DFT results

AgErSe₂ (space group R3̄m) / HSE06 (remark: 4f levels left out) / calculated band gap: 2.46 eV
BaGeH₃ (space group C2/m) / HSE06 / calculated band gap: 1.85 eV
HfAs₂O₆F₂ (space group P3̄) / r2SCAN / calculated band gap: 5.27 eV
γ-Be₂(BO₃)F / evGW0 / calculated band gap: 10.47 eV
zinc-blende MnSe / HSE06 / calculated band gap: 3.26 eV [measured: MnSe (F-43m): band gap 3.4 eV (film)]
PtIBr (space group P1̄) / HSE06 / calculated band gap: 1.64 eV
B4O5F2 (space group Pna21) / DD-r2SCANH / calculated band gap: 13.18 eV
CsBiO₂ (space group C2/c) / G0W0 with spin-orbit coupling / calculated band gap: 3.97 eV
Nb₄Co₈Ga₃Si (space group Pm3̄m) / r2SCAN / calculated band gap: 0.00 eV
Li₂In₂GeSe₆ (space group Cc) / DD-RSH-CAM with spin-orbit coupling / calculated band gap: 2.60 eV [measured: band gap 2.3 eV (powder)]
K₄V₂O₇ (space group C2/m) / r2SCAN / calculated band gap: 3.87 eV
LiBO2 (space group Cmc21) / HSE06 / calculated band gap: 6.98 eV [measured: LiBO2 (P21/c): optical gap 7.56 eV (vacuum-UV transmission cutoff)]
YInF6 (space group Amm2) / r2SCAN / calculated band gap: 4.91 eV
cubic Tl₂SiF₆ / HSE06 / calculated band gap: 6.25 eV
Ti₂IBr₃ (space group Pmn2₁) / HSE06 / calculated band gap: 2.38 eV
K₂OsNbO₆ (space group P4/mmm) / r2SCAN / calculated band gap: 1.07 eV
PaF₅ (space group I4/m) / HSE06 / calculated band gap: 6.57 eV
SrHf2O4F2 (space group C2/c) / HSE06 / calculated band gap: 5.90 eV
RbKNb₂O₆ (space group Pm) / r2SCANh / calculated band gap: 3.64 eV
Pt₂SeS (space group P4̄m2) / HSE06 / calculated band gap: 1.44 eV
FrIF (space group I4/mmm) / HSE06 / calculated band gap: 2.79 eV
CsCuWS4 (space group I-4) / HSE06 / calculated band gap: 2.60 eV
SrSi6N8 (space group Imm2) / HSE06 / calculated band gap: 4.46 eV [measured: band gap 3.6 eV (powder, diffuse reflectance edge)]
CsAuS (space group Cmcm) / GW (G0W0 from HSE06) / calculated band gap: 3.66 eV
SrLaCuH₆ (space group P3m1) / r2SCANh / calculated band gap: 1.51 eV
AlOF (space group Pmmn) / HSE06 / calculated band gap: 7.72 eV
La₂NCl₂F (space group Ibam) / r2SCANh / calculated band gap: 3.72 eV
V₃Re₄B₃ (space group P6₃mc) / r2SCAN / calculated band gap: 0.00 eV
MnFeScO₄ (space group Imma) / r2SCAN / calculated band gap: 0.53 eV
MgBe2H6 (space group P-1) / r2SCAN / calculated band gap: 4.22 eV
Ta₃O₄ (space group P3̄1m) / HSE06 / calculated band gap: 1.59 eV
K₄Mn₃F₁₂ (space group Cmmm) / PBE / calculated band gap: 0.21 eV